{"formula": "AlBInP₃", "sg": "Cm", "xc": "PBEsol", "heat of formation [eV/atom]": -0.23}
{"formula": "In₂Ir", "sg": "Fm-3m", "xc": "SevenNet-0 (machine-learned potential)", "heat of formation [eV/atom]": -0.14}
{"formula": "SnO₂ (tin dioxide)", "sg": "Cc", "xc": "SCAN", "heat of formation [eV/atom]": -1.42, "observed": "SnO2 (P42/mnm): formation enthalpy = -577.6 kJ/mol (298 K)"}
{"formula": "L12 Co₃Cr", "xc": "HSE06", "remark": "doubtful: it includes the strain energy of another functional's geometry", "heat of formation [eV/atom]": 0.20}
{"formula": "BrC₂NO", "sg": "P-1", "xc": "SevenNet-0+D3(BJ) (machine-learned potential)", "remark": "doubtful: it relaxed to a cell whose proportions differ from the given one's by over 8%", "heat of formation [eV/atom]": -0.08}
{"formula": "CoPSe (cobalt phosphoselenide)", "sg": "P2₁3", "xc": "PET-OMat-S+D3(BJ) (machine-learned potential)", "heat of formation [eV/atom]": -0.55}
{"formula": "CaF₆K₂Zn", "sg": "Fm-3m", "xc": "PBEsol+D3", "heat of formation [eV/atom]": -3.06}
{"formula": "ZnAg", "sg": "P4/nmm", "xc": "HSE06", "remark": "doubtful: it includes the strain energy of another functional's geometry", "heat of formation [eV/atom]": -0.04, "observed": "ZnAg (Pm-3m): formation enthalpy = -13 kJ/mol"}
{"formula": "CN₂NbW₂", "sg": "Imm2", "xc": "r2SCAN", "heat of formation [eV/atom]": -0.48}
{"formula": "Cu₃O₅Sr₂", "sg": "Cmmm", "xc": "PBEsol", "heat of formation [eV/atom]": -1.54}
{"formula": "Co₃Ir₃MoTi", "sg": "P-4m2", "xc": "r2SCAN+rVV10", "heat of formation [eV/atom]": -0.27}
{"formula": "HfN₂Zn", "sg": "P3m1", "xc": "PBEsol", "heat of formation [eV/atom]": -1.12}